SiC in R-3m; PET-MAD-S 1.6 (machine-learned potential); volume: 11 Å³ per atom; vs observed: SiC (27-layer polytype, R3m): volume = 10.34 Å³/atom (diffraction)
Y2CuGa8 in P4/mmm, -0.5% uniaxial strain along [100]; DFT-r2SCAN; volume: 18 Å³ per atom
InN; DFT-PBEsol; volume: 16 Å³ per atom; vs observed: volume = 15.39 Å³/atom (diffraction)
ZrNiAl in P-62m, +2% biaxial strain in the (11-20) plane; DFT-PBE; volume: 16 Å³ per atom
AuAgPdSn in P3m1; DFT-PBEsol; volume: 20 Å³ per atom
SnBeTe2 in R-3m, 3 GPa; DFT-PBEsol; volume: 23 Å³ per atom
CdZnS2 in P3m1, -3% biaxial strain in the (0001) plane; DFT (LDA); volume: 21 Å³ per atom
ordered Hg0.5Zn0.5S0.75Se0.25 in P3m1; MACE-MPA-0 (machine-learned potential); volume: 24 Å³ per atom
Ta2TiVC4 in P2/m, -2% biaxial strain in the (010) plane; PET-OMAD-S (machine-learned potential); volume: 10 Å³ per atom
Ti5Nb in Pmmm; PET-MAD-S 1.6 (machine-learned potential) (remark: doubtful: it relaxed to a cell whose proportions differ from the given one's by over 8%); volume: 18 Å³ per atom
PbAl2HfO6 in P4/mmm; PET-OMAD-S (machine-learned potential); volume: 10 Å³ per atom
BiSn in Fm-3m, -1% uniaxial strain along [110]; PBE+D3(BJ); volume: 31 Å³ per atom
PdTe2 in Pa-3, 1 GPa; DFT-PBE; volume: 25 Å³ per atom; vs observed: PdTe2 (P-3m1) at ambient pressure: volume = 23.90 Å³/atom (113 K, diffraction)
Ir, 12 GPa; DFT-r2SCAN; volume: 14 Å³ per atom; vs observed: Ir (Fm-3m) at ambient pressure: volume = 14.15 Å³/atom (diffraction)
NiAs-type SnCu, [0001] axis strained uniaxially by -4.5%; DFT-PBEsol; volume: 18 Å³ per atom; vs observed: unstrained SnCu (P63/mmc): volume = 19.33 Å³/atom (diffraction)
ordered In0.75Al0.25Sb0.5As0.5 in C2, biaxially strained by -0.8% in the (100) plane; MACE-MPA-0+D3(BJ) (machine-learned potential); volume: 30 Å³ per atom
RuIr in P-6m2, biaxially strained by +1% in the (10-10) plane; DFT-PBE; volume: 14 Å³ per atom
Y4AlN5 in C2/m; DFT-PBE; volume: 14 Å³ per atom
Fe3Co3O8 in R-3m; PBE+U; volume: 11 Å³ per atom
ScTaFe3Pt3 in P-4m2, +1% biaxial strain in the (001) plane; PET-OMat-S (machine-learned potential); volume: 15 Å³ per atom
Hf2ZrTiO8 in Amm2; DFT-PBEsol; volume: 11 Å³ per atom
ScInN2 in P4/mmm, at 3 GPa; DFT-PBEsol; volume: 12 Å³ per atom
beta-Co, spin polarisation off; PW91; volume: 10 Å³ per atom; vs observed: Co (Fm-3m): volume = 11.13 Å³/atom (diffraction)
ZnInGaTe4 in C2, biaxially strained by +3% in the (001) plane; DFT-r2SCAN; volume: 34 Å³ per atom